Crystal, Symmetry, Case, Theory, V/N [Å3/atom], measured
YNi2Si, P63/mmc, -, PBE, 14.8, -
PtSn4, #125, -, PBEsol, 23.5, PtSn4 (Ccce): volume = 23.39 Å³/atom (diffraction)
HfMgN2, #122, -, PBE, 14.2, -
Co3PdSi4, #146, at 4 GPa, PBEsol, 11.2, -
AlNaSi, #129, +1.5% biaxial strain parallel to (001), PBEsol, 20.9, unstrained AlNaSi (P4/nmm): volume = 21.03 Å³/atom (diffraction)
Au4Cu5Sn3, #156, -, PET-OMat-S (machine-learned potential), 17.2, -
ordered Nb0.5Ta0.5, #123, -, LDA, 17.5, -
cubic TiS2, Fd-3m, +1.5% biaxial strain in the (001) plane, GFN1-xTB (tight binding), 19.1, unstrained TiS2 (C2/m): volume = 39.12 Å³/atom (diffraction)
ordered ZnIn0.5Al1.5O4, #8, -1.5% biaxial strain parallel to (100), MACE-MPA-0 (machine-learned potential), 10.6, -
ordered Ta1.5Nb0.5O5, #25, uniaxial [001] strain of +1.5%, r2SCAN, 12.5, -
ordered Ta0.5Nb0.5N, #12, -, MACE-MPA-0 (machine-learned potential), 11.4, -
Mo2ScV, #10, -1.5% biaxial strain parallel to (010), PBEsol, 15.5, -